DFT results

| Compound | Space group | observed | Theory | Remark | Result |
|---|---|---|---|---|---|
| Tl3La2NpTe6 | C2/m | - | HSE06 | - | calculated direct gap E_g^dir 1.32 eV |
| Cl8Li2Pb3 | C2/m | - | r2SCAN+rVV10 | - | calculated direct gap E_g^dir 3.73 eV; calculated energy gap including spin-orbit interaction 3.21 eV |
| Cs3SnGe2Cl9 | P-3m1 | - | HSE06 | - | calculated direct gap E_g^dir 1.22 eV; calculated energy gap including spin-orbit interaction 1.00 eV; calculated direct band gap with SOC 1.00 eV |
| O2SnSr | Pmmn | - | GW (G0W0@r2SCAN) | - | calculated direct gap E_g^dir 2.46 eV; Z_VBM 0.73; quasiparticle renormalization factor Z at the CBM 0.75; calculated energy gap including spin-orbit interaction 2.39 eV; calculated direct band gap with SOC 2.46 eV |
| In2SbAs | P-4m2 | InAs0.50Sb0.50 (alloy, zinc blende, F-43m): band gap = 0.11 eV (film, 5 K, magneto-infrared transmission) | GW (G0W0@HSE06) | - | calculated direct gap E_g^dir 0.22 eV; Z_VBM 0.76; quasiparticle renormalization factor Z at the CBM 0.77 |
| Cs2PbGeCl6 | Fm-3m | - | HSE06 | - | calculated direct gap E_g^dir 1.95 eV; calculated energy gap including spin-orbit interaction 1.14 eV; calculated direct band gap with SOC 1.14 eV |
| KPPdSe4 | I4/mcm | - | HSE06 | - | calculated direct gap E_g^dir 2.33 eV; calculated energy gap including spin-orbit interaction 2.01 eV |
| BrCuP4S3 | P-1 | - | HSE06 | - | calculated direct gap E_g^dir 3.11 eV; calculated energy gap including spin-orbit interaction 2.92 eV |
| GaO8Sr4Ta | Cmmm | - | GW (G0W0@r2SCAN) | - | calculated direct gap E_g^dir 6.17 eV; Z_VBM 0.76; quasiparticle renormalization factor Z at the CBM 0.82; calculated energy gap including spin-orbit interaction 5.93 eV; calculated direct band gap with SOC 6.14 eV |
| TlBr5 | Cm | - | HSE06 | - | calculated direct gap E_g^dir 2.70 eV; calculated energy gap including spin-orbit interaction 2.55 eV; calculated direct band gap with SOC 2.66 eV |
| As3Be2PSn2 | C2 | - | GW (G0W0@r2SCAN) | - | calculated direct gap E_g^dir 1.74 eV; Z_VBM 0.78; quasiparticle renormalization factor Z at the CBM 0.79; calculated energy gap including spin-orbit interaction 1.45 eV; calculated direct band gap with SOC 1.65 eV |
| CdGeSe4Zn | I-4 | - | HSE06 | - | calculated direct gap E_g^dir 1.86 eV; calculated energy gap including spin-orbit interaction 1.72 eV; calculated direct band gap with SOC 1.72 eV |
| Br9O4Pb8Tl | P4/n | - | HSE06 | - | calculated direct gap E_g^dir 3.72 eV; calculated energy gap including spin-orbit interaction 3.26 eV; calculated direct band gap with SOC 3.26 eV |
| ClO3SeYb | Pnma | - | HSE06 | - | calculated direct gap E_g^dir 4.10 eV |
| FO3SeTb | P21/m | - | HSE06 | 4f levels left out | calculated direct gap E_g^dir 5.60 eV |
| K5O6Re | C2/m | - | HSE06 | - | calculated direct gap E_g^dir 3.84 eV; calculated energy gap including spin-orbit interaction 3.74 eV; calculated direct band gap with SOC 3.74 eV |
| CuO10P2Ti2 | P21/c | - | HSE06 | - | calculated direct gap E_g^dir 4.10 eV |
| CsEu2I5 | P21/c | - | HSE06 | - | calculated direct gap E_g^dir 3.57 eV; calculated energy gap including spin-orbit interaction 3.24 eV |
| magnesium hexafluorostannate | P312 | - | HSE06 | - | calculated direct gap E_g^dir 7.72 eV; calculated energy gap including spin-orbit interaction 7.59 eV; calculated direct band gap with SOC 7.71 eV |
| C16H10O10Zn2 | P-1 | - | GW (G0W0@r2SCAN) | - | calculated direct gap E_g^dir 4.63 eV; Z_VBM 0.79; quasiparticle renormalization factor Z at the CBM 0.80; calculated energy gap including spin-orbit interaction 4.63 eV; calculated direct band gap with SOC 4.63 eV |
| Ba3Fe2InO8 | P-3m1 | - | HSE06 | - | calculated direct gap E_g^dir 0.29 eV |
| In3AsP2 | Cc | - | HSE06 | - | calculated direct gap E_g^dir 1.07 eV; calculated energy gap including spin-orbit interaction 1.01 eV |
| Cl6Cs2TiTl | P-1 | - | HSE06 | - | calculated direct gap E_g^dir 2.73 eV; calculated energy gap including spin-orbit interaction 2.65 eV |
| C11H10Br2O3 | P21 | - | r2SCAN+rVV10 | - | calculated direct gap E_g^dir 2.35 eV |